Computed values

LDA gives Nb2VSn(010) (Ama2, orthorhombic) (7.3 Å thick film) a work function of 4.46 eV. r2SCAN gives a neutral vacancy on the silicon sublattice (site 3 of 5) in PdPt5GeSi5 (P4mm, tetragonal) (supercell of 48 atoms) an average outward breathing displacement of the defect's nearest neighbours of 0.109 angstrom and a maximum host-atom displacement of 0.163 angstrom. LDA gives CoNi2Fe (P4/mmm, tetragonal) a magnetization M of 1.38 μB per atom. PBEsol gives CdTaVO6(010) (Cm, monoclinic) (7.4 Å thick film) an E_vac − E_VBM of 6.82 eV. PBEsol predicts that a neutral Si vacancy (site 6 of 8) in Hf3ZrTi4Si8 (Pm) (32-atom cell) has a density of electronic states g(E) within roughly 0.4 eV on either side of the Fermi level of 0.473 states/eV per atom. WC predicts that bcc vanadium metal has a density of electronic states g(E) within roughly 0.4 eV on either side of the Fermi level of 1.563 states/eV per atom. PBEsol predicts that Fe4Ni (Fmmm, orthorhombic) has an enthalpy of formation of 0.02 eV atom⁻¹. LDA predicts that Ni3Ti-type HfPd3 has a density of electronic states g(E) within roughly 0.4 eV on either side of the Fermi level of 0.152 states/eV per atom. r2SCAN gives ZrTi2N3 (Immm, orthorhombic) a density of states at the Fermi level of 0.413 states/eV per atom. PBEsol predicts that a neutral vacancy on the silicon sublattice (site 1 of 4) in SnSi4C5 (P3m1, trigonal) (supercell of 30 atoms) has an average outward breathing displacement of the defect's nearest neighbours of 0.260 angstrom and a maximum host-atom displacement of 0.290 angstrom. PET-OMAD-S (machine-learned potential) gives a neutral phosphorus-on-aluminum antisite in Ga2AlP3 (Imm2, orthorhombic) (30-atom cell, chemical potentials of the pure elements) an energy of formation of 2.39 eV. LDA predicts that an ultrathin sheet of α-stannous selenide (number of layers: 2) has an E_vac − E_VBM of 4.66 eV. Experimentally, SnSe (orthorhombic (GeS-type, Pnma)) has an ionisation energy of 4.92 eV ((100) face, XPS secondary cut-off). PBE gives a neutral vacancy on the oxygen sublattice (site 3 of 3) in Ta2O5 (ditantalum pentoxide) (Cmmm, orthorhombic) (supercell of 28 atoms) an average outward breathing displacement of the defect's nearest neighbours of -0.213 angstrom and a maximum host-atom displacement of 0.214 angstrom. rev-vdW-DF2 gives a neutral Cl vacancy (next to 2 Ni) in NiSnO2Cl2 (Pmm2) (24-atom cell) a total magnetization of the cell of 7.003 μB and a largest single-site spin moment (m_max) of 1.487 μB. PET-OMat-S (machine-learned potential) gives Hf2ZrTi2N5 (Imm2, orthorhombic) a volume per atom of 11.0 Å³ per atom. LDA predicts that substitutional antimony in diamond cubic elemental silicon (Fd-3m, cubic) (1/54 substitution) (remark: doubtful: it includes the strain energy of another functional's geometry) has a substitution energy E_sub of 0.88 eV. PBE predicts that a neutral vacancy on the titanium sublattice (site 2 of 2) in Ti2SiGe (Pmmm, orthorhombic) (-1.2% biaxial epitaxial strain on (100) (ordered-phase indexing), 32-atom simulation cell) has an average outward breathing displacement of the defect's nearest neighbours of -0.067 angstrom and a maximum host-atom displacement of 0.129 angstrom. MACE-MPA-0 (machine-learned potential) predicts that CdZnAl3GaO8 (R3m, rhombohedral) has a speed of sound (shear waves, polycrystal) of 3.735 km/s and a Debye temperature from elastic constants of 567.4 K. Stillinger-Weber (force field) gives the (10-10) surface of wurtzite GaN (P63mc) (11.0 Å film) a surface energy γ of 2.09 J m⁻². PET-OMat-S (machine-learned potential) gives Cu5Zn2(11-20) (R-3m, rhombohedral) (6.6 Å thick film) a surface energy γ of 1.42 J m⁻². PBEsol gives the (100) surface of AlGa2N3 (Imm2) (4.7 Å film) a computed energy band gap of 1.37 eV. When AlGa2N3 (alloy, P63mc) is measured, the band gap is 4.09 eV (film, photoluminescence peak). rigid-ion Morse (force field) predicts that Mg3Zn2O5(110) (I4/mmm, tetragonal) (8.5 Å thick film) has a surface energy γ of 1.06 J m⁻². rev-vdW-DF2 gives a sheet of ZrSn2S6 (C2/m) (1 layer) a computed lowest direct band-gap energy E_dir of 1.263 eV. rVV10 predicts that an ultrathin sheet of BiTaS2Se2 (Cm, monoclinic) (number of layers: 2) (remark: doubtful) has a work function of 5.75 eV.